Calculated properties

Calculations on ScCuSi (P63/mmc, no. 194) with DFT-PBEsol yield an enthalpy of formation of -0.68 eV per atom.
Calculations on VNiGe (P-6m2, no. 187) with DFT (r2SCAN) yield an enthalpy of formation of -0.26 eV per atom.
Calculations on Ag2ScAlO4 (P2/c) (2 + 2 superlattice) with MACE-MPA-0 (machine-learned potential) yield an enthalpy of formation of -2.22 eV per atom.
With DFT (LDA), we obtain for NbNi3 (P63/mmc, no. 194) (remark: doubtful: it includes the strain energy of another functional's geometry) an enthalpy of formation of -0.33 eV per atom. Experiment gives NbNi3 (Pmmn) a formation enthalpy of -130 kJ/mol, or -0.33 eV per atom (give or take 0.049, by calorimetry).
With DFT (LDA), we obtain for LaPd2SbP (P4/nmm) (remark: doubtful: it includes the strain energy of another functional's geometry) an enthalpy of formation of -1.00 eV per atom.
With PET-MAD-S 1.6 (machine-learned potential), we obtain for CaMgSbH (P-6m2, no. 187) an enthalpy of formation of -0.67 eV per atom.
Calculations on TiCd (P4/nmm, no. 129) with RPA@r²SCAN yield an enthalpy of formation of -0.08 eV per atom.
With DFT (r2SCAN), we obtain for reidite (zirconium silicate) (I41/a, no. 88) an enthalpy of formation of -3.40 eV per atom. In the lab, ZrSiO4 (phase not stated) shows a formation enthalpy of -2033 kJ/mol, or -3.512 eV/atom (298 K).
Calculations on YbPtPb2 (P4/mmm, no. 123) with MACE-MPA-0 (machine-learned potential) yield an enthalpy of formation of -0.39 eV per atom.
Calculations on SrMgNi2Si2 (P-3m1, no. 164) with DFT (r2SCAN) yield an enthalpy of formation of -0.51 eV per atom.
Calculations on A15 Mo3Pt (Pm-3n) with PET-MAD-S 1.6 (machine-learned potential) yield an enthalpy of formation of -0.11 eV per atom.
Calculations on AgPN2 (I-42d, no. 122) with rSCAN (remark: doubtful: it includes the strain energy of another functional's geometry) yield an enthalpy of formation of -0.13 eV per atom.
Calculations on ZnGePSb (Cc, no. 9) with MS0 (remark: doubtful: it includes the strain energy of another functional's geometry) yield an enthalpy of formation of -0.07 eV per atom.
With hybrid DFT (HSE06), we obtain for Ta2NbMo3 (R-3m, no. 166) an enthalpy of formation of -0.01 eV per atom.
Calculations on ZrNiGe (Pnma, no. 62) with DFT (r2SCAN) yield an enthalpy of formation of -0.83 eV per atom.
With DFT-PBEsol, we obtain for MgNbFeCo (P4/nmm, no. 129) (1 + 1 superlattice) an enthalpy of formation of -0.04 eV per atom.
Calculations on Ni2GaSiGe2 (P1) with PET-OMat-S (machine-learned potential) yield an enthalpy of formation of -0.26 eV per atom.
Calculations on Hf2Ti2PdCu (Cmm2, no. 35) (2 + 2 superlattice) with MACE-MPA-0 (machine-learned potential) yield an enthalpy of formation of -0.28 eV per atom.
Calculations on delafossite copper scandium oxide (R-3m, no. 166) with MS2 yield an enthalpy of formation of -2.49 eV per atom.
Calculations on WPtRhCo (Pma2, no. 28) (2 + 2 superlattice) with optPBE-vdW (remark: doubtful: it includes the strain energy of another functional's geometry) yield an enthalpy of formation of -0.16 eV per atom.
Calculations on ZrSnSi2O8 (P2/c, no. 13) (2 + 2 superlattice) with DFT-PBEsol yield an enthalpy of formation of -2.69 eV per atom.
With optB86b-vdW, we obtain for Ta4MnP (P4/mcc, no. 124) (remark: doubtful: it includes the strain energy of another functional's geometry) an enthalpy of formation of -0.36 eV per atom.
With r²SCAN+rVV10, we obtain for a 2D slab of Co2AsTe2 an enthalpy of formation of -0.12 eV per atom.
Calculations on LuTaN2 (P63/mmc) with hybrid DFT (HSE06) (remark: doubtful: it includes the strain energy of another functional's geometry) yield an enthalpy of formation of -1.64 eV per atom.